Computed values

compound & space group & system & functional & remark & result & experiment \\
\hline
AlInGa4SeS5 & Cm & - & rMS-RPBEl & doubtful: it includes the strain energy of another functional's geometry & mixing enthalpy with respect to Cm In2Ga4SeS5 and Cm Al2Ga4SeS5 -1.256 meV/atom & - \\
ordered W0.75Mo0.25 & C2/m & tantalum substituting for molybdenum (Ta(Mo)), substituted fraction x = 1/8 & PBEsol & - & density of states within about 0.4 eV of the Fermi energy 0.502 states/eV per atom & - \\
TiIrCo2 intermetallic & P4/mmm & - & r2SCAN & - & a-axis length 3.658 Å; c-axis length 3.661 Å & - \\
V2NAs & P6_3/mmc & (11-20) face, 7.6 Å thin film & r2SCAN & - & work function φ 4.7 eV & - \\
Mg2Cu intermetallic & Fddd & (010) face, 8.9 Å thin film & PBEsol & - & work function φ 3.8 eV & - \\
Ti5Co & P63/mmc & - & SevenNet-l3i5 (machine-learned potential) & - & wavenumber of the lowest-lying optical phonon at the Brillouin zone centre (negative if imaginary) 47.15 cm-1 & - \\
zirconium tantalum molybdenum sulfide (ZrTa2MoS8) & Pmm2 & neutral tantalum vacancy (V(Ta)) (site 2 of 2), 24-atom host supercell & HISS & doubtful: the cell, or its vacuum, may be too small for this result & net spin magnetization integrated over the cell 3.001 Bohr magnetons; largest atomic spin magnetic moment 1.017 Bohr magnetons & - \\
Ca2ZnNAs & P4/mmm & - & r2SCAN & - & a-axis length 4.868 Å; c-axis length 3.900 Å & - \\
lanthanum gallium selenide (La5GaSe4) & I4/m & (100) face, 9.6 Å thin film & HSE06 & - & theoretical VBM–CBM gap 0.0 eV & - \\
PtCu8 & I4/mmm & - & r2SCAN & - & a-axis length 7.678 Å; c-axis length 3.652 Å; mass density 10.85 g/cm3; mean NN distance 2.515 Å; minimum interatomic distance 2.497 Å & - \\
YPd2Ga intermetallic & Pnma & (100) face, 10.9 Å thin film & HISS & - & density of states within about 0.2 eV of the Fermi energy 0.468 states/eV per atom & - \\
Y2PtGa8 intermetallic & P4/mmm & neutral gallium vacancy (V(Ga)) (site 2 of 3), 33-atom supercell, referenced to the pure elements & SG4 & doubtful: it includes the strain energy of another functional's geometry & formation energy 1.3 eV & - \\
ZrNb3CN3 & P3m1 & (11-20) face, 6.1 Å thin film & r²SCAN+SOC & - & density of states within about 0.2 eV of the Fermi energy 0.581 states/eV per atom & - \\
Mo3S2Se3Te & Cm & - & PET-OMAD-S+D3(BJ) (machine-learned potential) & - & average volume per atom 19 Å3/atom & - \\
Ba2CdPoO6 & Fm-3m & iodine substituting for polonium (I(Po)), substituted fraction x = 1/4 & r²SCAN+rVV10 & doubtful & ΔE_sub 0.2 eV & - \\
magnesium zirconium nitride (MgZrN2) & Pnma & - & HSE06 & - & E_f -1.4 eV/atom & - \\
BaSr2Cu intermetallic & R3m & potassium substituting for strontium (K(Sr)) (site 2 of 2), substituted fraction x = 1/14 & r²SCAN+SOC & - & ΔE_sub 0.8 eV & - \\
3R β-CuCNS & R3m & - & HSE06 & - & theoretical largest spacing between adjacent energy levels near the Fermi level 3.441 eV; theoretical electronic gap between occupied and empty levels 3.441 eV & band gap 3.6 eV (beta, hexagonal (rhombohedral), powder, UV-visible absorption) \\
Ta2O5 & Cmmm & S substituting for O (site 3 of 3), 1 in 30 & PBEsol & - & ΔE_sub 4.0 eV & - \\
Zr5Cu2Al & I4/mmm & (100) surface, 8.6 Å film & HSEsol & - & theoretical VBM–CBM gap 0.0 eV & - \\
HfTaCN & R-3m & (11-20) surface, 6.3 Å film & HSE06 & - & density of states within about 0.2 eV of the Fermi energy 0.341 states/eV per atom & - \\
lautite (CuAsS) & Pnma & lead substituting for arsenic (Pb(As)), substituted fraction x = 1/16 & r2SCAN & - & density of states within about 0.4 eV of the Fermi energy 0.153 states/eV per atom & - \\
La2Pd4InAl & P-3m1 & (10-10) surface, 11.7 Å film & HSE06 & - & theoretical VBM–CBM gap 0.0 eV & - \\
PtPd4Bi & C2/m & - & SOGGA & - & density of states within about 0.4 eV of the Fermi energy 0.820 states/eV per atom & - \\